At the PBE+D3(BJ) level, Mg2Zn3O5 (space group Cm) (remark: doubtful: the cell isn't fully relaxed) shows an enthalpy of formation of -1.87 eV per atom.
According to GGA-PBE, GaAl3B2As6 (space group Cm) has an enthalpy of formation of -0.15 eV per atom.
According to PET-OMAD-S+D3(BJ) (machine-learned potential), InAlSb2 (space group R3m) has an enthalpy of formation of 0.00 eV per atom.
At the PBE+D3 level, beta-Si3N4 (remark: doubtful: it includes the strain energy of another functional's geometry) shows an enthalpy of formation of -1.17 eV per atom. In experiments on it, the formation enthalpy is -828 kJ/mol (powder, 298.15 K, fluorine combustion calorimetry).
At the SevenNet-0 (machine-learned potential) level, W2Mo (space group P-3m1) shows an enthalpy of formation of -0.03 eV per atom.
At the SevenNet-l3i5 (machine-learned potential) level, RbK5Cl6 (space group C2/m) shows an enthalpy of formation of -2.00 eV per atom.
According to GGA-PBEsol, ScNbSi (space group Fmmm) has an enthalpy of formation of -0.67 eV per atom.
According to RPBE, Sr2TiSnO6 (space group Fm-3m) (remark: doubtful: it includes the strain energy of another functional's geometry) has an enthalpy of formation of -2.50 eV per atom.
At the GGA-PBEsol level, Sn3SiC4 (space group P3m1) shows an enthalpy of formation of 0.76 eV per atom.
According to PBE+rVV10L, Sc2PBr2Cl (space group Pmmm) (remark: doubtful: it includes the strain energy of another functional's geometry) has an enthalpy of formation of -1.47 eV per atom.
According to r²SCAN, In2GaP3 (space group P3m1) has an enthalpy of formation of -0.39 eV per atom.
At the GGA-PBEsol level, CoAg (space group P-6m2) shows an enthalpy of formation of 0.47 eV per atom.
At the SevenNet-l3i5 (machine-learned potential) level, HfGeTiSiO8 (space group I-4m2) shows an enthalpy of formation of -2.45 eV per atom.
According to r²SCAN, β-SbO2 (remark: doubtful: it includes the strain energy of another functional's geometry) has an enthalpy of formation of -1.57 eV per atom. Experiment gives Sb2O4 (phase not stated) a formation enthalpy of -209 kcal/mol, or -1.51 eV/atom.
At the GGA-PBE level, Ag2TaNbO6 (space group C2) shows an enthalpy of formation of -1.96 eV per atom.
At the PET-OMat-S (machine-learned potential) level, an atomically thin sheet of SnMgTiTe4 (space group R3m) (layer count 1) (remark: doubtful: it includes the strain energy of another functional's geometry) shows an enthalpy of formation of -0.47 eV per atom.